GGA-PBEsol run on InGaNSb [P3m1, trigonal], pressurized to 12 GPa finished: atomic volume = 17.4 Å³ per atom
r²SCAN run on Fe3C (triiron carbide) [R-3c, rhombohedral] finished: mean density of states in a window of roughly ±0.2 eV centred on EF = 0.498 states/eV per atom, spin polarization P close to the Fermi level = -54.09 %, max. atomic spin moment ms = 2.427 Bohr magnetons
GGA-PBEsol run on Mn2Pd3Al [P4mm, tetragonal], ferromagnetic (110) planes stacked antiferromagnetically finished: atomic volume = 14.3 Å³ per atom
GW (G₀W₀@r²SCAN) run on SrCu2O2 [I4_1/amd, tetragonal] finished: theoretical band gap Eg = 2.70 eV; vs lab value: optical gap = 3.34 eV (at an unstated temperature, by spectroscopic ellipsometry, on a polycrystal)
GGA-PBEsol run on CrFeIr2 [Pmmm], +1% biaxial strain in the (001) plane (remark: doubtful) finished: a-axis lattice constant = 2.676 Å, cell parameter along the b axis = 3.644 Å, lattice constant c = 5.289 Å, mass density = 15.85 g/cm³, nearest-neighbor distance averaged over all atoms = 2.618 Å, shortest center-to-vertex distance in the Cr coordination polyhedron = 2.618 Å
rVV10 run on C7H6Cl4N2O2 [Cc] finished: atomic volume = 12.8 Å³ per atom; vs lab value: volume = 13.28 Å³/atom (295 K, diffraction)
MS-PBEl run on RbNaAuBr4 [Pmmm, orthorhombic] (remark: doubtful: it includes the strain energy of another functional's geometry) finished: formation energy per atom = -1.02 eV/atom
HSE run on CN [P6_3mc, hexagonal] finished: theoretical band gap Eg = 0.00 eV